First-principles data

When InNaO (P4/mmm) is calculated with WC, the formation energy is -0.97 eV/atom.
When ZrSiGe$_2$ (P3m1, No. 156) is calculated with DFT-LDA, the formation energy is 0.35 eV/atom.
Experimentally, Ge2Bi2Te5 (P-3m1) has a formation enthalpy of -210 kJ/mol, or -0.2418 eV/atom (powder, 298 K, EMF of concentration cells). We ran DFT (PBE) on Ge2Bi2Te5 (Cm) (remark: doubtful: it includes the strain energy of another functional's geometry) and found that its formation energy is -0.10 eV/atom.
When Ba$_3$FeVO$_7$ (I4mm, No. 107) is calculated with PBE+U, the formation energy is -2.69 eV/atom.